[r2SCAN] CaBi6S4 [P-3m1]: enthalpy of formation = -0.59 eV per atom
[r2SCAN+DMFT at 600 K with a fixed double counting] MnCrSi4 [Cmmm, orthorhombic], double counting: fixed, bands: r2scan, kelvin: 600: resistivity change with the assumed scattering rate scaled by 0.1 = 73 %
[r2SCAN+U] CsCuO(O2) [P21/c]: net magnetization = 0.00 μB per atom
[r2SCAN] Sr4Dy2NiAl2O11 [C2/m]: enthalpy of formation = -3.17 eV per atom
[r2SCAN] FrH [Pm-3m]: net magnetization = 0.00 μB per atom
[r2SCAN] Au7Ru6Ge2Si3 [P4/mmm, tetragonal]: enthalpy of formation = -0.23 eV per atom
[r2SCAN] Al8Ca12Sb15As [Pm, monoclinic], (100) slab: γ_surf = 0.65 J/m^2
[r2SCAN] FeMn4ZnN6 [C2/m, monoclinic], (101) slab: γ_surf = 1.00 J/m^2
[HSE06] TiMgSb2O8 [Cmm2, orthorhombic], temperature: 300, grain: 20: κ_L along c at 300 K (HSE06, phonon BTE) = 18.55 W m⁻¹ K⁻¹
[r2SCAN] Cu3Ni [Pm-3m, cubic]: enthalpy of formation = 0.03 eV per atom
[r2SCAN] CdCaCs2F6 [Fm-3m, cubic]: ρ_calc = 4.86 g/cc, ΔE vs. competing phases = 0 meV/atom, energy of cohesion = 4.21 eV per atom
[r2SCAN] CuFe2S3 [Cmc21]: maximum magnetic moment on an individual atom = 3.28 μ_B, saturation magnetization = 0.00 T, E(lowest non-FM order) − E(FM) = -267 meV per magnetic atom [experiment: CuFe2S3 (orthorhombic cubanite, Pnma): ordered moment = 3.2 μB (single crystal, for Fe, neutron diffraction)]
[r2SCAN] Al4Si3O12 [Pnma, orthorhombic]: ρ_calc = 3.39 g/cc, ΔE vs. competing phases = 139 meV/atom, energy of cohesion = 6.33 eV per atom
[r2SCAN] Sn2CaAs2 [R-3m, rhombohedral]: ρ_calc = 5.37 g/cc, ΔE vs. competing phases = -43 meV/atom, electronic density of states at the Fermi level N(E_F) = 0.06 per eV per atom
[HSE06] Pb4S7 [C2, monoclinic]: theoretical E_gap = 1.64 eV
[r2SCAN+rVV10] Hg4ZnAs2I4 [I-4]: net magnetization = 0.00 μB per atom